DFT results

Q: What does GFN1-xTB (tight binding) give for HfZrTi₂S₈ (space group #6) (remark: doubtful: it relaxed to a cell whose proportions differ from the given one's by over 8%)?
A: The mean atomic volume is 18.6 Å³ per atom.

Task: estimate the MACE-MPA-0+D3(BJ) (machine-learned potential) result for scandium orthoaluminate (ScAlO₃) (space group #155) (-1.5% biaxial strain in the (11-20) plane).
Answer: mean atomic volume 9.9 Å³ per atom
When unstrained ScAlO3 (Pnma) is measured, the volume is 9.30 Å³/atom (diffraction).